First-principles data

ordered TiSi0.75Ge0.25 (space group Pmmm, no. 47) by PET-MAD-S 1.6 (machine-learned potential) -> formation energy -0.52 eV per atom
LaCeBr6 (space group P-6, no. 174) by DFT-PBE (remark: doubtful: the gap is so narrow that the bands may be crossed or inverted) -> calculated band gap 0.09 eV
Ti4CoNiCu2 (space group P21/m), 2 + 2 superlattice by PET-OMat-S (machine-learned potential) -> shear modulus (Hill average) 57.99 GPa, Young's modulus (Hill average) 152.4 GPa, Poisson's ratio (Hill average) 0.314, longitudinal speed of sound in a polycrystal 5.732 km/s, transverse speed of sound in a polycrystal 2.983 km/s, elastic Debye temperature 413.4 K
Ta (space group Im-3m, no. 229) by DFT-PBEsol -> volume 17.7 Å³ per atom; vs experimental value: volume 18.06 Å³/atom (diffraction)
ordered Ba0.5Sr0.5F2 (space group P4/mmm, no. 123), (1,1) superlattice by DFT-PBE -> density 4.469 g/cm³, mean distance to the nearest neighbour 2.596 Å, lattice constant a 4.280 Å, lattice constant c 6.106 Å, mean distance from Ba to its 8 nearest neighbours 2.679 Å, mean distance from Sr to its 8 nearest neighbours 2.579 Å
ordered Al0.5Ga0.5P (space group P-4m2, no. 115), (1,1) superlattice by PBEsol+D3(BJ) -> volume 20.1 Å³ per atom
WSTe, two-dimensional structure, bilayer, parallel stacking, S over Te by r2SCAN+D3(BJ) (remark: doubtful) -> electron affinity 3.07 eV
HfZrSiGeO8 (space group I-4), 1 + 1 superlattice by DFT-r2SCAN (remark: doubtful: it includes the strain energy of another functional's geometry) -> formation energy -3.15 eV per atom
CoPtNi (space group Imm2, no. 44) by DFT-PBEsol (remark: doubtful: the average over energy may be far from the value at the Fermi level itself, and can even change the other way) -> density of states within about 0.4 eV of the Fermi level 1.149 states/eV per atom
Cu (space group Fm-3m) by DFT-r2SCAN -> density of states within about 0.4 eV of the Fermi level 0.290 states/eV per atom
FeCoPdNi (space group Pmmm) by r2SCAN+rVV10 -> magnetic moment 1.46 μB per atom; vs experimental value: Fe0.25Co0.25Ni0.25Pd0.25 (alloy, Fm-3m): saturation moment per atom 1.478 μB (magnetization isotherm at 50 K)
MnCuCdAl (space group P4mm, no. 99) by DFT-PBEsol -> formation energy -0.03 eV per atom